[PBEsol] BaEuH2Cl2 [Imma, orthorhombic]: Voigt–Reuss–Hill shear modulus = 21.75 GPa, aggregate Young's modulus Y (VRH) = 55.25 GPa, frequency of the highest optical mode at Γ in the computed cell = 926.9 cm-1, max. atomic spin moment ms = 6.737 μ_B, energy of mixing ΔE_mix (reference states: EuHCl and BaHCl, both in space group P4/nmm) = 25.08 meV per atom, Poisson's ratio from the Hill-averaged bulk and shear moduli = 0.270
[PBEsol] Ca3FeO [Pm-3m, cubic]: calculated energy gap = 0.00 eV
[MACE-MPA-0 (machine-learned potential)] Pd2Zn5 [P4/mbm, tetragonal], (100) face, 13.1 Å film: surface energy = 1.04 J/m^2
[r²SCAN] HfCoAs [Pnma, orthorhombic], neutral H_{i} defect, 24-atom cell: DOS within ~0.4 eV of EF = 0.452 states/eV per atom
[HSE12] BeCd2O3 [Cmc21, orthorhombic], (110) face, 5.0 Å film (remark: doubtful: it includes the strain energy of another functional's geometry): surface energy = 1.17 J/m^2
[BEEF-vdW] Li2PbSnS2Se2 [C2, monoclinic], neutral Va_{S} defect, 32-atom cell, from the pure elements (remark: doubtful: it includes the strain energy of another functional's geometry): defect formation enthalpy ΔHf = 1.41 eV
[HSE12s] HfSn2S4Se2 [C2/m, monoclinic], 2D form, 3 layers: calculated energy gap = 1.28 eV
[HSE03] MgHfN2 [R-3m], (10-10) surface, 3.7 Å film: calculated energy gap = 1.16 eV
[HSE06] Y5Zr3N8 [R-3m, rhombohedral], neutral Va_{Y} defect (site 2 of 3), 32-atom cell, from the pure elements (remark: doubtful: it includes the strain energy of another functional's geometry): defect formation enthalpy ΔHf = 4.81 eV
[r²SCAN+D3(BJ)] Nb3SeS [Cmcm] (remark: doubtful): energy of mixing ΔE_mix (reference states: Nb3Se2 and Nb3S2, both in space group I4/mmm) = 5.365 meV per atom
[r²SCAN] molybdenum diphosphide [Cmc21, orthorhombic], As_{P} defect (5-fold site), 6.25% As: DOS within ~0.4 eV of EF = 0.167 states/eV per atom
[r²SCAN] Ti3MoCo2 [P4/mmm], (101) surface, 5.7 Å film: surface energy = 2.74 J/m^2
[r²SCAN] FePt2Ni, (100) slab, about 9 Å thick, with Mn for the outermost Fe: DOS within ~0.2 eV of EF = 0.743 states/eV per atom, spin polarisation near the Fermi level = -40.78 %, max. atomic spin moment ms = 4.277 μ_B
[PBEsol] HfNAt, O substituting for N in a sheet, 1 in 8 (remark: doubtful): net spin magnetization integrated over the cell = 0.333 μ_B, max. atomic spin moment ms = 0.020 μ_B
[PET-OMAD-S (machine-learned potential)] Mg2Ru2P [P4/mbm, tetragonal]: bulk modulus = 133 GPa
[r²SCAN] TaCrB4 [P6/mmm, hexagonal], (11-20) face, 6.1 Å film: net magnetic moment μ = 0.16 μB per atom
[SevenNet-l3i5 (machine-learned potential)] Zr4Ti2Ge3 [Amm2]: ΔEf = -0.59 eV per atom
[N12] Be4CdTe5 [I-4m2], (100) surface, 8.1 Å film: ionization potential (IP) = 4.61 eV
[r²SCAN] Pd13Te3 [Fd-3m, cubic], Ni_{Pd} defect (next to 1 Te), 1 in 26: substitutional energy = 0.60 eV
[r²SCAN+D3(BJ)-ATM] ordered Ga0.4Al0.6As0.2Sb0.8 [Cm, monoclinic]: ΔEf = -0.27 eV per atom
[HSE06] Y3InO6 [R-3, rhombohedral], Si_{In} defect (site 2 of 2), 1 in 4: calculated maximum gap around the Fermi energy = 4.449 eV, calculated HOMO-LUMO energy gap ΔEHL = 0.000 eV; vs lab value: Y1.5In0.5O3 (alloy, Ia-3): band gap = 4.7 eV (film, UV-vis transmission)
[HISS] Ca2Al3Ga5 [C222]: calculated energy gap = 0.00 eV
[r²SCAN+rVV10] AuGa2 [Fm-3m]: DOS within ~0.2 eV of EF = 0.293 states/eV per atom, average band velocity magnitude at EF = 11.60 10⁵ m/s
[PBEsol] Co3Zn [R-3m, rhombohedral]: DOS within ~0.2 eV of EF = 1.030 states/eV per atom, average band velocity magnitude at EF = 2.851 10⁵ m/s, spin polarisation near the Fermi level = -59.97 %, max. atomic spin moment ms = 1.629 μ_B